Computed values

Task: estimate the PBE+D3 result for trigonal tellurium (space group P3_221, trigonal).
Answer: lowest ω_opt(Γ) (< 0 if imaginary) 79.81 cm-1

Task: estimate the GGA-PBEsol result for wurtzite InN (space group P63mc) (+2% biaxial strain in the (10-10) plane).
Answer: mean atomic volume 15.8 A^3/atom
As measured, unstrained InN (P63mc) has a volume of 15.39 Å³/atom (diffraction).

Q: What does HSE06@PBE give for beta-Si3N4 (space group P63/m) (+2% biaxial strain in the (10-10) plane)?
A: The calculated bandgap is 5.38 eV.
Experiment gives unstrained Si3N4 (amorphous) a band gap of 5.0 eV (approximate value).

Q: What does GGA-PBEsol give for a sheet of ZrS2 (+2% biaxial strain in its plane)?
A: The electron affinity (EA) is 5.23 eV.

Q: What does PET-OMat-S (machine-learned potential) give for ZrTi2CrC4 (space group C2/m, monoclinic) (ε_biax = +1% in the (001) plane, all other strains zero)?
A: The strain energy per atom is 3.534 meV per atom and the average in-plane normal stress (+ tensile, − compressive) is 5.289 GPa.

Q: What does SevenNet-0 (machine-learned potential) give for CaCdCo4O8 (space group F-43m) (-1% biaxial strain in the (001) plane)?
A: The strain energy per atom is 0.284 meV per atom and the average in-plane normal stress (+ tensile, − compressive) is -0.418 GPa.

Task: estimate the r2SCAN+rVV10 result for W4BTe (space group I-4m2, tetragonal).
Answer: DOS near E_F (about ±0.2 eV) 0.974 states/eV per atom

Task: estimate the r2SCAN meta-GGA result for VSn3S8 (space group P2/m, monoclinic) (uniaxial strain ε = -1.6% along [010]).
Answer: DOS near E_F (about ±0.4 eV) 0.257 states/eV per atom, spin polarization ratio near the Fermi energy 65.64 % and maximum local spin moment 1.129 μB